Computed values

Formula, Space group, System, Theory, Remark, Result, measured
YCoBN, P4/nmm, -, DFT (LDA), -, heat of formation -1.35 eV per atom, -
InGaS2, Pmn21, -, PBEsol+D3(BJ), doubtful: it includes the strain energy of another functional's geometry, ΔH_mix relative to InS (Pnnm) and GaS (Pnnm) 5.791 meV atom⁻¹, -
orthorhombic perovskite MgGeO3, -, -, MACE-MPA-0 (machine-learned potential), -, volume per atom 9.5 Å^3/atom, "MgGeO3 (C2/c): volume = 10.88 Å³/atom (293 K, diffraction)"
Al3NAs2, I-4m2, [110] axis strained uniaxially by -0.75%, DFT-HSE06, -, theoretical energy gap 0.93 eV, -
Mg3Ir2RhIn3, P-62m, -, DFT-PBEsol, -, lowest q = 0 optical phonon frequency ν_opt (minus sign if imaginary) 68.94 cm⁻¹, -
Cd2PbS2Te, Imm2, with the lattice vectors of Cd2HgS2Te, DFT-HSE06, without LO-TO splitting, highest Γ-point phonon frequency 311 cm⁻¹, -
TiP2O6F2, P-3m1, "+1.5% biaxial strain in the (0001) plane, other dimensions held", HSE06+D3, -, theoretical minimum direct band gap 3.987 eV; E_strain 4.113 meV atom⁻¹; mean biaxial stress (tension positive) 4.010 GPa, -
AlPbP, P3m1, -, DFT-r2SCAN, -, volume per atom 25.8 Å^3/atom, -
Cd3Zn2Se2Te3, Imm2, "biaxial ε_∥ = -1%, (010) plane", DFT (LDA), -, volume per atom 28.2 Å^3/atom, -
Ni8Sn, I4/mmm, "biaxial ε_∥ = -1.5%, (001) plane", DFT-HSE06, doubtful: it relaxed to a cell whose proportions differ from the given one's by over 8%, theoretical energy gap 0.00 eV, -
Ca4SiGe, R-3m, -, DFT-HSE06, -, theoretical energy gap 1.01 eV, -
MgZnO2, P-4m2, 15 GPa, PET-OMat-S (machine-learned potential), -, volume per atom 10.5 Å^3/atom, -
CaRu2Ga3, P6/mmm, -, PET-MAD-S 1.6 (machine-learned potential), -, volume per atom 17.4 Å^3/atom, -
wurtzite InN, P63mc, -4.5% biaxial strain in the (10-10) plane, DFT-PBEsol, -, E_strain 43.16 meV atom⁻¹; mean biaxial stress (tension positive) -9.848 GPa, -
NbMn4In, F-43m, -, PBEsol+DMFT, -, theoretical energy gap 0.00 eV, -
FeNi5, P-62m, -, DFT-HSE06, -, theoretical energy gap 0.00 eV, -
Pt2CuZn, Fm-3m, -, DFT (LDA), -, heat of formation -0.37 eV per atom, -
SnGeCO6, P312, -, evGW0@r2SCAN, -, theoretical energy gap 3.07 eV, -
HgMg5S4Te2, R3, -, HISS, -, lowest q = 0 optical phonon frequency ν_opt (minus sign if imaginary) 44.06 cm⁻¹, -
LiGaSe2, P-4m2, -, PBEsol+SOC, -, conduction-band effective mass 0.16 m0, -
AlP, I4mm, -, DFT-PBEsol, -, theoretical energy gap 0.00 eV, "AlP (zincblende, F-43m): band gap = 2.52 eV (300 K, indirect)"
YSc2Pt6Pd3, C2/m, -, DFT-r2SCAN, -, heat of formation -1.03 eV per atom, -
CdHgS2, R3m, with the lattice vectors of CdHgSe2, DFT-HSE06, -, theoretical energy gap 0.83 eV, -
Sr2CdAsSb, Cmc21, -, PET-OMat-S (machine-learned potential), -, heat of formation -0.90 eV per atom, -
Cs2AgInCl6 double perovskite, Fm-3m, -, B3PW91, -, theoretical energy gap 2.69 eV, -
Cd4Mg3Se2Te5, R3m, -, revPBE0, -, volume per atom 33.3 Å^3/atom, -
BeZnGe2Bi4, I-4, -, DFT-PBEsol, -, "near-Fermi-level density of states (DOS, window half-width ≈ 0.2 eV) 0.107 states/eV per atom", -
Pd2Au8InSn, P-1, -, BEEF-vdW, -, volume per atom 18.8 Å^3/atom, -
MoP2, Cmc21, -, r2SCAN-L, -, "near-Fermi-level density of states (DOS, window half-width ≈ 0.2 eV) 0.179 states/eV per atom", -
NaLi2AcP2, P-3m1, -, DFT-HSE06, -, volume per atom 20.1 Å^3/atom, -
SiPtO4, I41md, -, DD-r2SCANH, -, theoretical energy gap 3.45 eV, -
K3In2Br5, I4/mmm, +3.38% shear strain between [110] and [001], DFT-HSE06, -, theoretical energy gap 2.52 eV, -